DFT results

With GGA-PBE, we obtain for neutral V(Mg) in MgZn2O3 (P6_3mc) (36-atom host supercell) an average outward movement of the atoms coordinating the defect site of 0.263 Å and a largest host-atom relaxation distance of 0.267 Å.
Calculations on neutral V(Cr) in AuCrS2 (R-3m) (32-atom host supercell) with GGA-PBEsol yield an average outward movement of the atoms coordinating the defect site of 0.048 Å and a largest host-atom relaxation distance of 0.240 Å.
Calculations on InGaS2 (P6_3mc) with optB88-vdW (remark: doubtful: it includes the strain energy of another functional's geometry) yield a ΔH_f of -0.70 eV per atom.
In experiments on SiO2 (amorphous), the ionisation energy is 9.4 eV. With DFT-LDA, we obtain for a (100)-oriented rutile-type silicon(IV) oxide surface (12.7 Å thick) an E_vac − E_VBM of 9.02 eV.
Calculations on the (010) surface of Hg2ZnTe3 (Imm2) (6.9 Å film) with HSEsol yield a theoretical E_g^dir of 1.669 eV.
With GGA-PBE, we obtain for a (10-10)-oriented Li2RhPtGa4 surface (R-3m) (3.8 Å thick) a γ_surf of 0.93 J m⁻².
With PBEsol+D3(BJ), we obtain for Cs3HF2 (Immm) (remark: doubtful: it includes the strain energy of another functional's geometry) a ΔH_f of -1.92 eV per atom.
With GGA-PBEsol, we obtain for a (010)-oriented TaVO5 surface (P2_1/m) (5.6 Å thick) an E_vac − E_VBM of 6.92 eV.
Calculations on a neutral K vacancy (next to 6 Cl) in K3Cl2Br (P-6m2) (24-atom cell) with PBE+D3(BJ) yield a total spin magnetic moment of the cell of 0.922 Bohr magnetons and a highest spin magnetic moment among all atomic sites of 0.151 Bohr magnetons.
With GGA-PBEsol, we obtain for a (100)-oriented Ta2Mo2CN surface (I-4m2) (8.7 Å thick) an electronic DOS in a window of about ±0.2 eV centered on the Fermi energy of 0.734 states/eV per atom.
Calculations on F substituting for O (site 6 of 6) in InGa3O6 (Cm) (1 in 18) with r²SCAN yield a substitution energy of 0.58 eV.
With GGA-PBEsol, we obtain for the (010) surface of CaZnF4 (Cmmm) (10.6 Å film) an electron affinity (EA) of 3.27 eV.
With PBE0@PBE, we obtain for a (001)-oriented carbon surface (Ia-3) (4.5 Å film with H-terminated surfaces) an E_vac − E_VBM of 4.98 eV.
With GGA-PBEsol, we obtain for In(Si) (next to 4 Co, 2 Pt and 2 Si) in CoPtSi2 (Pmc2_1) (x_In = 12.5%) an electronic DOS in a window of about ±0.4 eV centered on the Fermi energy of 0.341 states/eV per atom.
With r²SCAN, we obtain for a (11-20)-oriented In5N2As3 surface (R3m) (5.9 Å thick) an electron affinity (EA) of 4.52 eV.
Measurements on AgAlTe2 (I-42d) find a = 6.309, c = 11.85 Å (chalcopyrite, 298 K). Calculations on silver aluminum ditelluride (I-42d) with GGA-PBE yield an a of 6.409 Å, a lattice parameter c of 12.24 Å, a density of 5.153 g/cm³, an average nearest-neighbor distance of 2.698 Å and an average nearest-neighbor distance around Al (CN = 4) of 2.659 Å.
With HSE, we obtain for Sn substituting for As (site 2 of 5) in Al6As5Sb (P3m1) (1 in 20) a theoretical E_LUMO − E_HOMO of 0.000 eV.
With WC, we obtain for neutral Ga(P) (site 3 of 4) in InGa3Al2P6 (R3) (24-atom host supercell) (remark: doubtful) a total spin magnetic moment of the cell of 0.145 Bohr magnetons and a highest spin magnetic moment among all atomic sites of 0.036 Bohr magnetons.
Calculations on neutral Se(Hf) (next to 3 S and 3 Se) in Hf2ZrS3Se3 (P3m1) (relative to the pure elements, supercell of 36 atoms) with rev-vdW-DF2 yield a ΔE_f of 5.05 eV.
Calculations on a neutral N vacancy (site 2 of 4) in GeSi2N4 (Cc) (28-atom cell) with GGA-PBEsol yield a total spin magnetic moment of the cell of 1 Bohr magnetons and a highest spin magnetic moment among all atomic sites of 0.058 Bohr magnetons.
Calculations on SnZrS4 (P2/m) with DFT-LDA yield a theoretical electronic band gap of 0.00 eV.
Calculations on a (010)-oriented InAl4As4Sb surface (Imm2) (8.2 Å thick) with PBE+D4 (remark: doubtful: it includes the strain energy of another functional's geometry) yield a γ_surf of 0.82 J m⁻².
Calculations on a (001)-oriented NbPt2 surface (Immm) (16.9 Å thick) with GGA-PBEsol yield a γ_surf of 2.58 J m⁻².
Calculations on Ge(Ga) (site 3 of 5) in Ga5AlAs4Sb2 (P1) (1 in every 10 substituted) with PET-OMat-S+D3(BJ) (machine-learned potential) yield a substitution energy of 0.71 eV.
Calculations on the (11-20) surface of ScGaN2 (P3m1) (8.4 Å film) with DFT-LDA (remark: doubtful: it includes the strain energy of another functional's geometry) yield a γ_surf of 1.67 J m⁻².
With GGA-PBEsol, we obtain for neutral O(i) in Zr2CN (R-3m) (28-atom host supercell) a largest host-atom relaxation distance of 0.270 Å.
With HSE06@PBE, we obtain for a (100)-oriented Ba2CdAs2 surface (Cmc2_1) (6.8 Å thick) an electron affinity (EA) of 2.57 eV.
Calculations on a 2D sheet of BiSbSeTe2 (P2_1/m) (layer count 1) with r2SCAN+rVV10 yield a theoretical electronic band gap of 0.94 eV.
Calculations on Nb(Ti) in full-Heusler TiFe2Sn (x_Nb = 12.5%) with GGA-PBE yield an electronic DOS in a window of about ±0.4 eV centered on the Fermi energy of 0.400 states/eV per atom.
Experimentally, Si0.5Ge0.5 (alloy, amorphous) has an optical gap of 1.43 eV (film, hydrogenated a-Si,Ge:H, about 50 at.% Ge, magnetron sputtered, Tauc plot). With HSE06@PBE, we obtain for a (10-10)-oriented wurtzite SiGe surface (P6_3mc) (16.9 Å film with H-terminated surfaces) (remark: doubtful: the k-mesh, or the interpolation on it, may be too coarse) a theoretical electronic band gap of 1.25 eV.
Experimentally, MoSSe (P3m1) has an optical gap of 1.68 eV (film, 1 layer, photoluminescence). With PBE+rVV10L, we obtain for Br substituting for S in MoSSe (P-3m1) (1 in 8) a theoretical largest spacing between adjacent energy levels near the Fermi level of 0.462 eV and a theoretical E_LUMO − E_HOMO of 0.000 eV.
Calculations on trisilver tetroxide (P2_1/c) with r2SCAN+D3(BJ) (remark: doubtful) yield an electronic DOS in a window of about ±0.4 eV centered on the Fermi energy of 0.399 states/eV per atom.